First-principles data

| formula | space group | system | method | atomic volume [Å3/atom] | expt. |
|---|---|---|---|---|---|
| rhombohedral rubidium copper rhodium bromide Rb2CuRhBr6 | R-3, no. 148 | - | r²SCAN+rVV10 | 26.9 | - |
| monoclinic NaSmGeS4 | P21, no. 4 | - | r2SCAN | 24.9 | - |
| orthorhombic BaB2Se4 | Cccm, no. 66 | - | r²SCAN+rVV10 | 24.3 | - |
| orthorhombic RbSbBr4 | Pnna, no. 52 | - | r²SCAN+rVV10 | 36.2 | - |
| ErTaO4 | I41/amd | - | r2SCAN | 14.3 | ErTaO4 (P2/c): volume 12.17 Å³/atom (diffraction) |
| orthorhombic platinum tin telluride PtSnTe | Pca21, no. 29 | - | r2SCAN | 23.4 | - |
| trigonal holmium copper tin chloride HoCuSnCl6 | P3, no. 143 | - | r2SCAN | 29.3 | - |
| tetragonal barium cadmium aluminum hydride BaCdAlH | P4/nmm, no. 129 | - | rev-vdW-DF2 | 23.5 | - |
| hexagonal intermetallic RhSn | P-62m, no. 189 | NM calculation | r2SCAN | 19.5 | RhSn (P213): volume 16.90 Å³/atom (diffraction) |
| orthorhombic CsSnIBr2 | Pmc21, no. 26 | - | r²SCAN+rVV10 | 40.2 | - |
| LiTiN3 | C2/m | - | r2SCAN | 9.6 | - |
| tetragonal scandium iron cobalt silicide ScFeCoSi2 | I-4m2, no. 119 | - | r2SCAN | 13.6 | - |
| ScPtP | Pnma | - | r²SCAN+rVV10 | 15.6 | - |
| orthorhombic intermetallic Yb3Ga8 | Immm, no. 71 | - | r2SCAN | 20.2 | - |
| Ba2Au | Pnma | - | r2SCAN | 40.0 | - |
| trigonal lithium phosphide Li5P | P-3m1, no. 164 | - | r2SCAN | 14.3 | - |
| NaSrLaBr6 | P3 | - | r2SCAN | 29.4 | - |
| CaGaF5 | C2/c | - | r²SCAN+rVV10 | 13.8 | - |
| triclinic Se2Br3Cl3 | P-1, no. 2 | - | r²SCAN+D4 | 29.6 | - |
| hexagonal intermetallic K2Ba | P63/mmc, no. 194 | - | r2SCAN | 71.9 | - |
| tetragonal thallium silver telluride Tl3Ag2Te6 | I4/mmm, no. 139 | - | r²SCAN+rVV10 | 31.3 | - |
| rhombohedral sodium tantalum oxide Na2Ta4O11 | R-3c, no. 167 | - | r2SCAN | 12.0 | volume 11.92 Å³/atom (293 K, diffraction) |
| tetragonal barium hafnium tin oxide Ba2HfSnO6 | P4/mmm, no. 123 | - | HSE06 | 14.3 | - |
| cubic Ba2TiPoO6 | Fm-3m, no. 225 | - | HSE06 | 14.6 | - |
| YAuSn | P63mc | no spin | r2SCAN | 23.5 | YAuSn (P63mc): volume 22.87 Å³/atom (diffraction) |
| orthorhombic bismuth selenide Bi2Se3 | Imm2, no. 44 | - | rev-vdW-DF2 | 30.5 | Bi2Se3 (R-3m): volume 28.38 Å³/atom (diffraction) |
| orthorhombic intermetallic TaNbSn | Cmcm, no. 63 | - | r2SCAN | 19.1 | - |
| tetragonal Tl2SbF5 | P4mm, no. 99 | - | vdW-DF-cx | 24.3 | - |
| alpha-CaH2 | - | - | r²SCAN+rVV10 | 11.7 | volume 12.23 Å³/atom (293 K, diffraction) |
| tetragonal yttrium rhodium hydride Y2RhH2 | I4/mmm, no. 139 | - | r2SCAN | 15.0 | - |
| hexagonal Y(CO3)Cl | P-6m2, no. 187 | - | r2SCAN | 18.1 | - |
| orthorhombic lithium magnesium gold germanide LiMg4Au5Ge5 | Imm2, no. 44 | - | r2SCAN | 19.5 | - |